DFT results

W3Mo2 (space group Fmmm), +1% biaxial strain in the (001) plane | DFT-PBEsol | lattice constant a 3.177 Å | lattice constant b 4.493 Å | lattice constant c 22.08 Å | density 15.66 g/cm³ | mean distance to the nearest neighbour 2.716 Å | shortest distance from W to its first shell of neighbours 2.717 Å
NbSnS<sub>4</sub>, 2D sheet, uniaxial strain ε<sub>yy</sub> = +0.75%, y in-plane and ⊥ shortest lattice vector | DFT-PBEsol | lattice constant a 3.488 Å | lattice constant b 6.452 Å | mean distance to the nearest neighbour 2.485 Å | height between the outermost atoms 2.874 Å | shortest distance from S to its first shell of neighbours 2.462 Å | longest distance from S to its first shell of neighbours 2.630 Å
GeBi4Te7 (space group P-3m1) | rev-vdW-DF2 | lattice constant a 4.390 Å | lattice constant c 23.96 Å | density 7.480 g/cm³ | mean distance to the nearest neighbour 3.082 Å; vs experiment: a = 4.36, c = 23.92 Å (powder XRD), density = 7.61 g/cm³ (hexagonal)
ZnGa<sub>2</sub>S<sub>2</sub>Se<sub>2</sub> (space group C2) | DFT-PBEsol | lattice constant a 7.539 Å | lattice constant b 10.57 Å | lattice constant c 5.373 Å | density 4.612 g/cm³ | mean distance to the nearest neighbour 2.334 Å | β of the conventional cell 134.1 °
Ir3Co (space group Cmmm), +1.5% biaxial strain in the (001) plane | DFT-PBEsol | lattice constant a 5.387 Å | lattice constant b 7.601 Å | lattice constant c 2.656 Å | density 19.41 g/cm³ | mean distance to the nearest neighbour 2.656 Å | shortest distance from Co to its first shell of neighbours 2.656 Å
InGaAlAs<sub>3</sub> (space group P3m1), +1.5% uniaxial deformation along [11-20] | DFT-PBE | lattice constant a 4.162 Å | lattice constant c 10.21 Å | density 4.686 g/cm³ | mean distance to the nearest neighbour 2.515 Å | shortest distance from Al to its first shell of neighbours 2.470 Å | longest distance from Al to its first shell of neighbours 2.538 Å
Ta<sub>2</sub>TiVC<sub>4</sub> (space group C2/m), +2.4% uniaxial deformation along [010] | DFT-PBEsol | lattice constant a 10.05 Å | lattice constant b 3.151 Å | lattice constant c 5.303 Å | density 10.21 g/cm³ | mean distance to the nearest neighbour 2.149 Å | shortest distance from Ta to its first shell of neighbours 2.182 Å
TiTaC<sub>2</sub> (space group P2/m), +1.5% uniaxial deformation along [001] | DFT (r2SCAN) | lattice constant a 5.374 Å | lattice constant b 3.108 Å | lattice constant c 7.745 Å | density 9.737 g/cm³ | mean distance to the nearest neighbour 2.183 Å | shortest distance from Ti to its first shell of neighbours 2.171 Å
NiAl<sub>2</sub> (space group P-3m1) | DFT (r2SCAN) | lattice constant a 2.770 Å | lattice constant c 6.055 Å | density 4.650 g/cm³ | mean distance to the nearest neighbour 2.456 Å | shortest distance from Al to its first shell of neighbours 2.456 Å | longest distance from Al to its first shell of neighbours 2.456 Å
CoVC<sub>2</sub> (space group Pnma) | DFT-PBE | lattice constant a 6.081 Å | lattice constant b 2.560 Å | lattice constant c 8.361 Å
MnSnCl<sub>6</sub> (space group R3), +3% (0001) biaxial strain | rev-vdW-DF2 | lattice constant a 6.512 Å | lattice constant c 17.30 Å | density 3.030 g/cm³ | mean distance to the nearest neighbour 2.493 Å | shortest distance from Cl to its first shell of neighbours 2.485 Å | longest distance from Cl to its first shell of neighbours 2.549 Å
corundum-type In<sub>2</sub>O<sub>3</sub> | DFT-PBE | lattice constant a 5.581 Å | lattice constant c 14.77 Å | density 6.945 g/cm³ | mean distance to the nearest neighbour 2.158 Å | shortest distance from O to its first shell of neighbours 2.158 Å | longest distance from O to its first shell of neighbours 2.289 Å; vs experiment: a = 5.487, c = 14.51 Å (diffraction), density = 7.311 g/cm³ (hexagonal)
ordered AlP<sub>0.2</sub>As<sub>0.8</sub> (space group R3m) | DFT-PBE | lattice constant a 4.021 Å | lattice constant c 49.24 Å | density 3.364 g/cm³ | mean distance to the nearest neighbour 2.450 Å | shortest distance from P to its first shell of neighbours 2.388 Å | longest distance from P to its first shell of neighbours 2.435 Å
IrNiSi<sub>4</sub> (space group R-3m), at p = 2 GPa | DFT-PBEsol | lattice constant a 3.907 Å | density 7.143 g/cm³ | mean distance to the nearest neighbour 2.357 Å | mean distance from the Ir site to its 8 nearest neighbours 2.426 Å
alpha-LiFeO2-type LiInO<sub>2</sub>, +1.2% (001) biaxial strain | DFT-PBEsol | lattice constant a 4.391 Å | lattice constant c 9.106 Å | density 5.816 g/cm³ | mean distance to the nearest neighbour 2.171 Å | shortest distance from Li to its first shell of neighbours 2.199 Å | longest distance from Li to its first shell of neighbours 2.391 Å; vs experiment: unstrained LiInO2 (tetragonal, α-LiFeO2 type, I41/amd): a = 4.316, c = 9.347 Å (X-ray diffraction)
4H-SiC (space group P6<sub>3</sub>mc), -2.4% (0001) biaxial strain | DFT-PBEsol | lattice constant a 3.006 Å | lattice constant c 10.13 Å | density 3.358 g/cm³ | mean distance to the nearest neighbour 1.853 Å | shortest distance from Si to its first shell of neighbours 1.852 Å | longest distance from Si to its first shell of neighbours 1.888 Å; vs experiment: unstrained SiC (4-layer polytype, P63mc): density = 3.2 g/cm³ (ceramic, sintered, mixed 4H/6H, powder with 1.69 wt% O); unstrained SiC (4H, P63mc): a = 3.079, c = 10.073 Å